Computed values

Ca$_6$S$_5$Te (space group C2/m, monoclinic) by PBEsol → bulk elastic modulus 56 GPa
NPdTi$_2$ (space group R3m, rhombohedral) by PBEsol → formation energy -1.25 eV atom⁻¹
Ba$_2$LaNbO$_6$ (space group R-3, rhombohedral) by r2SCAN → mean atomic volume 16.2 A^3/atom; vs observed: Ba2LaNbO6 (C2/m): volume 15.61 Å³/atom (300 K, diffraction)
Ga$_2$NSb (space group Pmc2$_1$, orthorhombic), under 8 GPa pressure by r2SCAN → maximum distance from N to its first-shell neighbors 2.023 Å, ΔV/V$_0$ -7.285 %
lithium hydrosulfide (space group Ama2, orthorhombic), at the lattice parameters of LiHSe by LDA → static relative permittivity 5.7
Ag$_2$Si (space group R-3m, rhombohedral) by optB88-vdW → DOS near E$_F$ (about ±0.2 eV) 0.235 states/eV per atom
La$_5$Te (space group P4/mmm, tetragonal), at the lattice parameters of Y$_5$Te by r2SCAN → mean NN distance 3.392 Å, mean distance between the La site and its first-shell neighbors 3.615 Å
Au5Pd (space group P4/mmm) by SOGGA → DOS near E$_F$ (about ±0.2 eV) 0.335 states/eV per atom
AlLuCl<sub>6</sub> (space group C2) by PET-OMat-S+D3(BJ) (machine-learned potential) → formation energy -2.19 eV atom⁻¹
Be$_5$Pt (space group F-43m, cubic) by SevenNet-l3i5 (machine-learned potential) → mean atomic volume 8.9 A^3/atom
Ag$_3$BCa (space group P-6m2, hexagonal) by PBEsol → DOS near E$_F$ (about ±0.2 eV) 0.406 states/eV per atom, isotropic shear modulus μ (Hill approximation) 23.25 GPa, VRH-averaged elastic modulus E 63.70 GPa, elastic tensor component C$_{11}$ 156.3 GPa, elastic tensor component C$_{12}$ 75.41 GPa, elastic tensor component C$_{13}$ 53.49 GPa
ClO$_6$PtRb (space group P312, trigonal) by v2-sregTM → theoretical minimum vertical band gap 2.059 eV
Al$_3$GaN$_4$ (space group R3m, rhombohedral), under 8 GPa pressure by vdW-DF3-opt1 → mean atomic volume 10.4 A^3/atom
IrSiTa (space group F-43m, cubic) by LDA (remark: without LO-TO splitting) → highest Γ-point phonon frequency 291 cm⁻¹
Cu2CdSiS2Te2 (space group C2), +2% uniaxial strain along [001], other dimensions held by PBEsol → theoretical energy band gap 0.51 eV
Al$_4$NSb$_3$ (space group I-42m, tetragonal) by r2SCAN+SOC → mean atomic volume 22.9 A^3/atom